DFT results

| compound | space group | case | functional | remark | result | expt. |
|---|---|---|---|---|---|---|
| Sn5Cd3O8 | Cm | on the lattice of Sn5Ge3O8 | PBE+rVV10L | - | computed Eg 0.0 eV | - |
| NbWAl10 | #149 | - | PBE | doubtful | DOS near EF (about ±0.4 eV) 0.306 states/eV per atom | - |
| CaF2 | Fm-3m | - | MS2 | - | cell volume per atom 14 A^3/atom | volume 13.59 Å³/atom (diffraction) |
| Ga4TeSe2S | #8 | (001) biaxial strain, ε∥ = +2.4%, ε⊥ = 0 | rSCAN | - | computed Eg 0.8 eV | - |
| Tl3AsSe2S | #8 | - | PBEsol | - | cell volume per atom 27 A^3/atom | - |
| HfTaMoSi6 | #3 | (100) in-plane biaxial strain of +1.2% | PBEsol | - | largest Hf–ligand distance in the first coordination shell 2.848 Å; out-of-plane strain normal to (100) -0.501 % | - |
| 2H-WSe2 | P63/mmc | - | GW (G0W0 from PBE) | doubtful | computed Eg 1.4 eV | band gap 1.2 eV (2H, bulk, indirect) |
| matlockite-type BaFI | #129 | - | PBE+D3(BJ) | - | CBM effective mass 0.44 mₑ | - |